Computed values

Compound & Symmetry & Case & observed & Theory & Result \\
\hline
CeCo2Si2 & I4/mmm & Y dopant on a Ce site (YCe), 1 in 5 & - & PBEsol & a 3.874 Å; c-axis lattice parameter 9.706 Å; avg. dopant–NN distance (16 neighbors) 3.057 Å; ΔV_atom/V_atom -0.587 % \\
layered Li2MnO3 & C2/m & - & a = 4.926, b = 8.512, c = 5.022 Å (monoclinic layered, powder XRD, on the paper's own axes) & r2SCAN & a 4.908 Å; unit-cell parameter b 8.486 Å; c-axis lattice parameter 4.997 Å \\
SrCd2PAs & P4mm & Ag substituting for Cd, 25% Ag & - & PBEsol & a 4.289 Å; c-axis lattice parameter 7.160 Å; avg. dopant–NN distance (8 neighbors) 2.853 Å; ΔV_atom/V_atom -2.583 % \\
Ga4Al2P5As & Pmm2 & Cd substituting for Ga (site 1 of 4), 6.25% Cd & - & PBEsol & a 3.892 Å; unit-cell parameter b 3.873 Å; c-axis lattice parameter 16.55 Å; avg. dopant–NN distance (4 neighbors) 2.501 Å; ΔV_atom/V_atom 0.775 % \\
W2B & I4/mcm & Re dopant on a W site (ReW), under -2% of biaxial strain in the (001) plane, 25% Re & - & PBE & a 5.470 Å; c-axis lattice parameter 4.822 Å; avg. dopant–NN distance (15 neighbors) 2.744 Å; ΔV_atom/V_atom -1.221 % \\
Mn2Co & Fmmm & - & - & PBEsol & a 2.679 Å; unit-cell parameter b 3.958 Å; c-axis lattice parameter 12.00 Å; density 8.810 g cm⁻³; average nearest-neighbor distance 2.371 Å; shortest interatomic distance 2.362 Å \\
Mg2Zn3O5 & R3m & N substituting for O (site 4 of 5), 6.67% N & - & PBE & a 3.264 Å; c-axis lattice parameter 40.06 Å; avg. dopant–NN distance (4 neighbors) 2.029 Å; ΔV_atom/V_atom 0.663 % \\
L12 Fe3Pt & Pm-3m & Pb dopant on a Pt site (PbPt), 25% Pb & - & PBEsol & a 3.714 Å; avg. dopant–NN distance (12 neighbors) 2.673 Å \\
ordered Sn0.2Si0.8C & P3m1 & - & - & PBE & a 3.193 Å; c-axis lattice parameter 13.15 Å \\
In2Al2PAs3 & R3m & - & - & PBEsol & a 4.117 Å; c-axis lattice parameter 40.48 Å \\
Ga2InBAs4 & Pm & Ge dopant on a Ga site (GeGa) (site 1 of 2), 1 in 8 & - & PBEsol & a 6.498 Å; unit-cell parameter b 3.881 Å; c-axis lattice parameter 6.886 Å; avg. dopant–NN distance (4 neighbors) 2.556 Å; ΔV_atom/V_atom 0.563 % \\
Au5CuSn6 & P-3m1 & - & - & PBE & a 4.383 Å; c-axis lattice parameter 16.64 Å; density 10.56 g cm⁻³; average nearest-neighbor distance 2.800 Å; shortest interatomic distance 2.615 Å \\
In & Cmcm & - & In (A6, I4/mmm): density = 7.31 g/cm³ (298 K) & PBEsol & a 3.308 Å; unit-cell parameter b 5.736 Å; c-axis lattice parameter 5.433 Å; density 7.399 g cm⁻³; average nearest-neighbor distance 3.308 Å; avg. distance from In to its 12 NNs 3.315 Å \\
Mn2Pt2SnSb & R3m & Cr dopant on a Mn site (CrMn) (site 1 of 2), 25% Cr & - & PBEsol & a 4.326 Å; c-axis lattice parameter 21.20 Å; avg. dopant–NN distance (4 neighbors) 2.656 Å; ΔV_atom/V_atom -0.048 % \\
PbFCl-type SmOCl & - & - & a = 3.982, c = 6.721 Å (powder X-ray diffraction) & PBEsol & a 3.918 Å; c-axis lattice parameter 6.708 Å \\
In2PN & P3m1 & - & - & PBE & a 3.877 Å; c-axis lattice parameter 6.448 Å \\
TaPtS3Se & P3m1 & As dopant on a S site (AsS) (site 2 of 3), 1 in 12 & - & PBE+D3(BJ) & a 3.486 Å; c-axis lattice parameter 10.84 Å; avg. dopant–NN distance (3 neighbors) 2.473 Å; ΔV_atom/V_atom -0.711 % \\
orthorhombic LaLuO3 & - & Cl dopant on an O site (ClO) (4-fold site), 4.17% Cl & - & PBEsol & a 5.960 Å; unit-cell parameter b 8.538 Å; c-axis lattice parameter 5.829 Å; avg. dopant–NN distance (4 neighbors) 2.671 Å; ΔV_atom/V_atom 3.034 % \\
CeCuZnP2 & P3m1 & Hf dopant on a Ce site (HfCe), 25% Hf & - & PBE & a 3.975 Å; c-axis lattice parameter 6.588 Å; avg. dopant–NN distance (12 neighbors) 3.053 Å; ΔV_atom/V_atom -3.428 % \\
WSSe & Cm & - & - & PBE+D3(BJ) & a 12.62 Å; unit-cell parameter b 3.219 Å; c-axis lattice parameter 9.717 Å; density 8.748 g cm⁻³; average nearest-neighbor distance 2.447 Å; β angle of the conventional unit cell 121.7 degrees \\
InGa2Al3As6 & P1 & - & - & PBE & a 4.113 Å; unit-cell parameter b 7.127 Å; c-axis lattice parameter 10.88 Å \\
rock-salt PbTe & Fm-3m & - & a = 6.454 Å (fcc, 298 K) & r2SCAN & a 6.535 Å \\
Sn2ZrTiO6 & R3m & Hf dopant on a Zr site (HfZr), 1 in 4 & - & PBE & a 5.770 Å; c-axis lattice parameter 14.44 Å; avg. dopant–NN distance (3 neighbors) 2.002 Å; ΔV_atom/V_atom -0.421 % \\
MoN & P63/mmc & - & MoN (hexagonal): density = 9.18 g/cm³ (theoretical (full) density) & PBEsol & a 2.832 Å; c-axis lattice parameter 11.30 Å; density 9.306 g cm⁻³; average nearest-neighbor distance 2.146 Å; shortest interatomic distance 2.131 Å \\